DFT results

[r2SCAN] PdGa2Br4Cl2 in I4/mmm: average volume per atom = 27.2 Å^3/atom
[PET-OMat-S (machine-learned potential)] orthorhombic Sc2 Si4 Y1 in Immm: average volume per atom = 18.4 Å^3/atom
[HSE06] triclinic Ga3 La4 O12 Sc1 in P-1: average volume per atom = 12.2 Å^3/atom
[r2SCAN] orthorhombic Ir3 Mn1 Nb2 in Cmmm, spins 120° spiral (remark: doubtful): average volume per atom = 15.2 Å^3/atom
[r2SCAN] orthorhombic Ba1 Ni1 Pb2 in Cmcm: average volume per atom = 28.3 Å^3/atom
[r2SCAN] hexagonal gold in P6/mmm: average volume per atom = 18.8 Å^3/atom; vs measured: Au (Fm-3m): volume = 16.96 Å³/atom (diffraction)
[r2SCAN] orthorhombic B4 V1 W1 in Pmmm, +1% uniaxial strain along [100]: average volume per atom = 8.3 Å^3/atom
[PBEsol] BaBi2Sc2S7 in R32: average volume per atom = 35.4 Å^3/atom
[rVV10] triclinic C18H10F2N2O4 in P-1, at 2 GPa: average volume per atom = 9.1 Å^3/atom; vs measured: C18H10F2N2O4 (P-1) at ambient pressure: volume = 10.92 Å³/atom (293 K, diffraction)
[r2SCAN] NbPd in P4/mmm: average volume per atom = 16.1 Å^3/atom
[r2SCAN] Zn2LaBiO6 in R-3: average volume per atom = 14.3 Å^3/atom
[r2SCAN] cubic Al1 Cu2 Ti1 in Fm-3m, +1.2% biaxial strain in the (111) plane: average volume per atom = 13.6 Å^3/atom; vs measured: unstrained Al1 Cu2 Ti1 (Fm-3m): volume = 13.66 Å³/atom (diffraction)
[PET-MAD-S 1.6 (machine-learned potential)] rhombohedral lanthanum yttrium oxide in R-3, +1.5% biaxial strain in the (11-20) plane: average volume per atom = 16.3 Å^3/atom
[HSE06] monoclinic Fr3 Lu2 S6 Y1 in C2/m, at 1 GPa: average volume per atom = 28.5 Å^3/atom
[vdW-DF-cx+U] rhombohedral ordered Cd0.5Zn0.5Te in R3m: average volume per atom = 31.1 Å^3/atom
[PET-OMat-S (machine-learned potential)] tetragonal TlInTe2 in I4/mcm: average volume per atom = 34.9 Å^3/atom; vs measured: volume = 32.28 Å³/atom (diffraction)
[r2SCAN] rhombohedral vanadium aluminum carbide in R3m: average volume per atom = 11.8 Å^3/atom
[r2SCAN-L] tetragonal In3 P2 Sb1 in I4/mmm: average volume per atom = 23.6 Å^3/atom
[r2SCAN+D3(BJ)] tetragonal Au1 B1 F5 in P4/n: average volume per atom = 12.8 Å^3/atom
[LDA] rhombohedral Cd1 Ga1 In1 O4 in R3m: average volume per atom = 12.5 Å^3/atom
[r2SCAN] tetragonal Cu3 Ta5 in P4/mmm: average volume per atom = 15.7 Å^3/atom
[PBEsol] trigonal Al2 As1 In1 N2 in P3m1: average volume per atom = 14.9 Å^3/atom
[LDA] trigonal C8 Nb1 Si7 in P3m1: average volume per atom = 10.6 Å^3/atom
[r2SCAN+SOC] hexagonal ordered NaCdGe0.5Sn0.5 in P-6m2: average volume per atom = 23.6 Å^3/atom